{"formula": "Ni2Rb3KO4", "sg": "Amm2, #38", "case": "(001) in-plane biaxial strain of +2.4%, no out-of-plane cell relaxation", "xc": "WC", "remark": "doubtful: it includes the strain energy of another functional's geometry", "strain energy per atom [meV per atom]": 17.76}
{"formula": "Co3Pd", "sg": "R-3m", "xc": "EAM (force field)", "lowest ω_opt(Γ) (< 0 if imaginary) [cm^-1]": 77.21}
{"formula": "BAl3N4", "sg": "Pmm2", "xc": "DFT-r2SCAN", "calculated minimum direct band gap [eV]": 3.494}
{"formula": "WHfO5", "sg": "I4mm, #107", "xc": "DFT-PBEsol", "remark": "doubtful: it includes the strain energy of another functional's geometry", "heat of formation [eV atom⁻¹]": -2.61}
{"formula": "Co2Ni3Si10", "sg": "Immm", "xc": "MACE-MPA-0 (machine-learned potential)", "Hill-averaged shear modulus GH [GPa]": 63.81, "Young's modulus (Voigt–Reuss–Hill average) [GPa]": 171.8, "VRH Poisson's ratio": 0.346, "longitudinal sound velocity vl (polycrystalline) [km/s]": 7.504, "aggregate shear-wave velocity VS [km/s]": 3.637, "θD from the mean sound velocity [K]": 515.0}
{"formula": "SiO2", "sg": "I4/mmm, #139", "xc": "TPSS", "remark": "doubtful: it includes the strain energy of another functional's geometry", "heat of formation [eV atom⁻¹]": -2.89, "experiment": "SiO2 (cristobalite): formation enthalpy -909.5 kJ/mol, or -3.142 eV/atom (298 K)"}
{"formula": "PTeSbSe2", "case": "sheet, on the lattice of PTeAsSe2", "xc": "DFT-r2SCAN", "remark": "doubtful", "ionization potential (IP) [eV]": 4.67}
{"formula": "NbHfPb2O6", "sg": "P4/mmm, #123", "case": "(110) biaxial strain, ε = +1.2%", "xc": "MACE-MPA-0 (machine-learned potential)", "strain energy per atom [meV per atom]": 2.895, "average of the two in-plane principal stresses (tension taken as positive) [GPa]": 2.716}
{"formula": "GaAlCdS4", "sg": "I-4, #82", "case": "(110) biaxial strain, ε = -3%", "xc": "DFT-PBE", "hole effective mass (harmonic mean over directions) [m₀]": 0.486}
{"formula": "15R-ZnS", "case": "+1% strain applied along the [1-100] axis", "xc": "DFT-PBE", "strain energy per atom [meV per atom]": 0.472, "tension-positive uniaxial stress [GPa]": 0.886}
{"formula": "FeCrNb2", "sg": "P4/mmm, #123", "xc": "SevenNet-0 (machine-learned potential)", "cell volume per atom [Å^3/atom]": 14.4}
{"formula": "BP", "sg": "P-6m2, #187", "xc": "DFT-PBEsol", "heat of formation [eV atom⁻¹]": 0.79, "experiment": "BP (cubic, F-43m): formation enthalpy -29 kcal/mol, or -0.629 eV/atom (295 K, from violet phosphorus)"}
{"formula": "NaCl-type BaS", "case": "at 2 GPa", "xc": "DFT-r2SCAN", "cell volume per atom [Å^3/atom]": 31.8, "experiment": "BaS (Fm-3m) at ambient pressure: volume 32.58 Å³/atom (diffraction)"}
{"formula": "NbVO4", "sg": "Cmmm, #65", "case": "uniaxial [010] strain of +3%, laterally clamped", "xc": "PET-OMat-S (machine-learned potential)", "strain energy per atom [meV per atom]": 8.816, "tension-positive uniaxial stress [GPa]": 7.527}
{"formula": "TlZnScC2", "sg": "P-4m2, #115", "xc": "DFT-PBEsol", "heat of formation [eV atom⁻¹]": 0.70}
{"formula": "SnCSi2O8", "sg": "P3m1", "case": "at 6 GPa", "xc": "DFT-PBE", "calculated band gap Eg [eV]": 3.11}